Calculated properties

Q: What does optB86b-vdW give for ZrSn2Se6 [C2/m, monoclinic] (lattice fixed to that of ZrSn2S6)?
A: The theoretical band gap is 0.00 eV.

Task: estimate the r²SCAN+D3(BJ)-ATM result for ZnHfO3 [R3c, rhombohedral].
Answer: theoretical band gap 4.27 eV

Task: estimate the HSE06 result for B2AsSb [R3m] (+2.4% biaxial strain in the (0001) plane, other dimensions held).
Answer: theoretical band gap 1.39 eV

Q: What does OFR2 give for alpha-cristobalite GeO2 [P41212, tetragonal]?
A: The theoretical band gap is 3.39 eV.
Measurements on GeO2 (rutile, P42/mnm) find a band gap of 4.68 eV (10 K, optical absorption).

Q: What does HSE06 give for CdZnGeO4 [Imma, orthorhombic] (lattice fixed to that of CdZnSnO4)?
A: The theoretical band gap is 1.88 eV.

Task: estimate the HSE06 result for Ti6Ga2O [Fm-3m, cubic].
Answer: theoretical band gap 0.40 eV

Task: estimate the r²SCAN+SOC result for Ti2VAlC2 [P63mc, hexagonal].
Answer: theoretical band gap 0.00 eV

Task: estimate the PBEsol result for rock-salt SnS [Fm-3m].
Answer: theoretical band gap 0.00 eV
Measurements on SnS (orthorhombic (GeS-type, Pnma)) find a band gap of 1.16 eV (single crystal, 20 K, x-polarised optical absorption).

Q: What does HSE06 give for skutterudite IrSb3 (ε_biax = -2.4% in the (111) plane, all other strains zero)?
A: The theoretical band gap is 0.89 eV.

Task: estimate the HSE06 result for CdZn2Te3 [Cc, monoclinic].
Answer: theoretical band gap 1.96 eV

Task: estimate the r²SCAN0 result for cassiterite (SnO2) (ε_biax = -3.6% in the (100) plane, all other strains zero).
Answer: theoretical band gap 5.46 eV
As measured, unstrained SnO2 (rutile, P42/mnm) has a band gap of 3.6 eV (single crystal).

Q: What does GW (G0W0@HSE06) give for Cs2SrCaBr6 [Fm-3m, cubic]?
A: The theoretical band gap is 6.99 eV.

Q: What does HSE06 give for LiTcCl6 [C2/m, monoclinic] (remark: doubtful)?
A: The theoretical band gap is 0.68 eV.

Task: estimate the revTPSS result for In2Au2Ag [P-3m1, trigonal].
Answer: theoretical band gap 0.00 eV

Q: What does LDA give for AgBGeO4 [I-4, tetragonal]?
A: The theoretical band gap is 1.63 eV.

Task: estimate the HSE06 result for Sc3InN4 [Cmmm, orthorhombic].
Answer: theoretical band gap 1.87 eV

Q: What does vdW-DF2 give for TiCu2Al [Fm-3m] (-3% uniaxial strain along [110])?
A: The theoretical band gap is 0.00 eV.

Q: What does DD-RSH-CAM give for Al2NP [Pmc21] (at 12 GPa)?
A: The theoretical band gap is 1.48 eV.

Q: What does r2SCAN give for RbAg3Se2 [P-3m1, trigonal]?
A: The theoretical band gap is 2.00 eV.

Task: estimate the r2SCAN result for Ta3Zr3CN2 [P3m1, trigonal].
Answer: theoretical band gap 0.00 eV

Task: estimate the LDA+SOC result for BaSr3O4 [Pm-3m, cubic].
Answer: theoretical band gap 2.02 eV

Task: estimate the BLYP result for K4H2ClBr [P2/m, monoclinic] (under 6 GPa pressure).
Answer: theoretical band gap 4.32 eV

Task: estimate the PBEsol+DMFT result for VNb2W3 [P4/mmm, tetragonal].
Answer: theoretical band gap 0.00 eV

Q: What does HSE06 give for MgCd2ZnO4 [R3m, rhombohedral] ([0001], [11-20] shear strain component = +1.8%)?
A: The theoretical band gap is 1.54 eV.